First-principles data

Sc2Ge2Te5 [C2/m] / r²SCAN+rVV10 / energy of formation: -0.78 eV/atom
monoclinic KTlHfTiTe4 [P2/m, No. 10], (011) slab / r2SCAN / surface energy: 0.31 J/m2
orthorhombic MoNiIrSi2 [Pnma, No. 62] / the learned potential PET-OMATPES, at its own relaxed structure and not DFT's / volume in a learned potential, at its own relaxed structure: 13.43 Å³ per atom / formation energy in a learned potential, at its own relaxed structures: -0.340 eV per atom / energy above rivals in a learned potential, at its own relaxed structures: 243 meV per atom
monoclinic Ta2VO7 [P2_1/c, No. 14] / r²SCAN+U+rVV10 / energy of formation: -2.94 eV/atom
tetragonal HfPd6Ga [P4/mmm, No. 123] / r2SCAN / net moment: 0.00 μB/atom
monoclinic Cu3PdSbSe5 [P2_1/m, No. 11] / r²SCAN+rVV10 / density: 6.34 g/cm³ / energy above competing phases: 59 meV/atom / cohesive energy: 3.53 eV/atom
monoclinic Be2PdBr6 [C2/m, No. 12] / optB86b-vdW / energy of formation: -0.77 eV/atom
CrFeGe [Pnma], no spin / r2SCAN / energy of formation: 0.34 eV/atom
orthorhombic FeBi3 [Pnma, No. 62], (100) slab / r²SCAN+rVV10 / surface energy: 0.36 J/m2
MnAuSn [F-43m] / r2SCAN / energy of formation: -0.26 eV/atom
triclinic ZnFeF5 [P-1, No. 2] / r²SCAN+U / energy of formation: -2.57 eV/atom
Mo4CrFe3Pt8 [P4/mmm] / r2SCAN / bulk modulus: 240 GPa
trigonal Al2RuO6 [P321, No. 150] / r2SCAN / density: 4.90 g/cm³ / energy above competing phases: 76 meV/atom / cohesive energy: 5.56 eV/atom / states at Fermi level: 0.15 per eV per atom
hexagonal ThIr3B2 [P6/mmm, No. 191] / r2SCAN (remark: the magnetic order is undecided) / net moment: 0.00 μB/atom
rhombohedral Li2HfTeO6 [R3, No. 146] / HSE06 / calculated least direct gap: 5.55 eV / calculated band gap with spin-orbit coupling: 5.15 eV; vs expt.: band gap = 3.98 eV (powder)
A-site-ordered spinel CuInCr4S8 / r2SCAN / energy of formation: -0.98 eV/atom
cubic antiperovskite Sr3BiN, share: 35 / HSE06 with 35% exact exchange / band gap by HSE06 with 35% exact exchange: 1.23 eV; vs expt.: band gap = 0.89 eV (powder, diffuse reflectance)
orthorhombic Ni2FeO2(BO3) [Cmcm, No. 63] / r²SCAN+U / net moment: 0.00 μB/atom
monoclinic Mg3Fe13V8O32 [C2/m, No. 12] / r²SCANh (remark: the magnetic order is undecided) / largest atomic moment: 3.72 μB / magnetisation: 0.00 T
LaCoSi2 [Cmcm], (111) surface / r2SCAN / surface energy: 1.29 J/m2
Al4Nb3O13F [P3] / HSE06 / calculated least direct gap: 5.01 eV
BiPtAlSe4 [P-1] / r²SCAN+rVV10 / net moment: 0.00 μB/atom
cubic KSrMnRuO6 [F-43m, No. 216] / HSE06 / calculated least direct gap: 1.19 eV
orthorhombic Hf2TiN4 [Cmc2_1, No. 36] / r2SCAN / density: 9.84 g/cm³ / energy above competing phases: 37 meV/atom / cohesive energy: 7.00 eV/atom / states at Fermi level: 0.01 per eV per atom
monoclinic InSnSiN3 [Pm, No. 6] / r²SCAN+rVV10 / energy of formation: -0.44 eV/atom
orthorhombic MgTa2O5 [Pca2_1, No. 29] / r2SCAN / energy of formation: -2.96 eV/atom
V2P4S13 [P-1] / r²SCAN+rVV10 / volume: 23.3 Å³/atom; vs expt.: volume = 23.14 Å³/atom (diffraction)
monoclinic Cu2VO3 [C2/m, No. 12] / r²SCAN+U / volume: 11.8 Å³/atom
monoclinic ScBe4C2N [P2_1/m, No. 11] / r2SCAN / bulk modulus: 204 GPa
tetragonal LiBC (lithium borocarbide) [I4_1md, No. 109] / r2SCAN / density: 2.43 g/cm³ / energy above competing phases: 395 meV/atom / cohesive energy: 5.18 eV/atom / states at Fermi level: 0.12 per eV per atom
MgTiNi2 [Fm-3m] / r2SCAN / energy of formation: -0.27 eV/atom
monoclinic FeCo3BeB [C2, No. 5] / r2SCAN / net moment: 1.17 μB/atom